Simulation summary

Q: What does SevenNet-l3i5 (machine-learned potential) give for MgTiCl6 (R-3)?
A: The formation energy from the elements is -1.61 eV per atom.

Task: estimate the optB88-vdW result for Cs4IrS4 (C2/m) (remark: not the ground state; doubtful: it includes the strain energy of another functional's geometry).
Answer: formation energy from the elements -0.95 eV per atom

Task: estimate the SevenNet-l3i5 (machine-learned potential) result for BiGaO3 (R-3c).
Answer: formation energy from the elements -1.45 eV per atom

Q: What does LDA give for LaNi2Sb2 (I4/mmm)?
A: The formation energy from the elements is -0.70 eV per atom.

Q: What does GGA-PBEsol give for Ir3Ge4 (R-3m)?
A: The formation energy from the elements is -0.25 eV per atom.

Q: What does MACE-MPA-0 (machine-learned potential) give for Sc4PdCo3 (R-3m)?
A: The formation energy from the elements is -0.48 eV per atom.

Task: estimate the HSE06+D3(BJ) result for NbW3Se6Te2 (P3m1) (remark: doubtful: it includes the strain energy of another functional's geometry).
Answer: formation energy from the elements -0.55 eV per atom

Q: What does BEEF-vdW give for WMoTe4 (Amm2)?
A: The formation energy from the elements is -0.13 eV per atom.

Task: estimate the MS-B86bl result for BaNbSb2O8 (P-3m1) (remark: doubtful: it includes the strain energy of another functional's geometry).
Answer: formation energy from the elements -1.71 eV per atom

Q: What does OFR2 give for Nb4MnCrB4 (P4/m)?
A: The formation energy from the elements is -0.68 eV per atom.

Q: What does GGA-PBEsol give for Ge3Sn4C3 (R3m)?
A: The formation energy from the elements is 0.56 eV per atom.

Q: What does MACE-MPA-0 (machine-learned potential) give for KLuO2 (P63/mmc)?
A: The formation energy from the elements is -2.97 eV per atom.

Q: What does LDA give for P2S3 (Pnma) (remark: doubtful: it includes the strain energy of another functional's geometry)?
A: The formation energy from the elements is -0.17 eV per atom.
In experiments on P2S3 (phase not stated), the formation enthalpy is -19.2 kcal/mol (relative to white phosphorus).

Task: estimate the LDA result for Sn2ZnN (P63/mmc).
Answer: formation energy from the elements 0.22 eV per atom

Q: What does HSE06 give for Ba4Pd (Pm-3m)?
A: The formation energy from the elements is -0.31 eV per atom.

Task: estimate the LDA result for La5Sb3 (P63/mcm) (remark: doubtful: it includes the strain energy of another functional's geometry).
Answer: formation energy from the elements -1.04 eV per atom
Experimentally, it has a formation enthalpy of -853.7 kJ/mol, or -1.106 eV/atom (300 K, direct-reaction isoperibol calorimetry).

Task: estimate the GGA-PBEsol result for Y3NiIn5 (P-62m).
Answer: formation energy from the elements -0.55 eV per atom

Q: What does GGA-PBEsol give for Pd2GeSi (Pmma)?
A: The formation energy from the elements is -0.50 eV per atom.

Task: estimate the PET-OMat-S (machine-learned potential) result for Li2LuMnSe4 (P2/m).
Answer: formation energy from the elements -1.19 eV per atom

Q: What does r2SCAN+rVV10 give for Hf3SnS5Te3 (P3m1)?
A: The formation energy from the elements is -1.23 eV per atom.

Q: What does PET-OMat-S (machine-learned potential) give for TiNb3Co8 (P3m1)?
A: The formation energy from the elements is -0.19 eV per atom.

Q: What does r²SCAN give for Sc2In3YN6 (P3m1)?
A: The formation energy from the elements is -1.03 eV per atom.

Task: estimate the PBEsol+D3 result for SrCu2GeTe4 (I-42m) (remark: doubtful: it includes the strain energy of another functional's geometry).
Answer: formation energy from the elements -0.34 eV per atom

Task: estimate the LDA result for HfNbCPb (P-3m1) (remark: doubtful: it includes the strain energy of another functional's geometry).
Answer: formation energy from the elements -0.52 eV per atom

Q: What does GGA-PBEsol give for MgZrRhIn (F-43m)?
A: The formation energy from the elements is -0.50 eV per atom.

Q: What does LAK give for SnAsO4 (I-4m2) (remark: doubtful: it includes the strain energy of another functional's geometry)?
A: The formation energy from the elements is -1.39 eV per atom.

Q: What does RPA@PBEsol give for Pd7Cu (Fm-3m) (remark: doubtful: it includes the strain energy of another functional's geometry)?
A: The formation energy from the elements is -0.06 eV per atom.

Q: What does revTPSS give for Ti3VC3 (Cmcm) (remark: doubtful: it includes the strain energy of another functional's geometry)?
A: The formation energy from the elements is -0.81 eV per atom.

Task: estimate the r²SCAN result for CrMn2Al5 (I4/mmm) (remark: doubtful).
Answer: formation energy from the elements -0.25 eV per atom

Q: What does PET-OMat-S+D3(BJ) (machine-learned potential) give for AuGaSe2 (Ibam)?
A: The formation energy from the elements is -0.20 eV per atom.

Task: estimate the LDA result for K4NiPdSe4 (C2/m) (remark: doubtful: it includes the strain energy of another functional's geometry).
Answer: formation energy from the elements -0.87 eV per atom

Task: estimate the r2SCAN+rVV10 result for CrFCl2 (Immm).
Answer: formation energy from the elements -2.05 eV per atom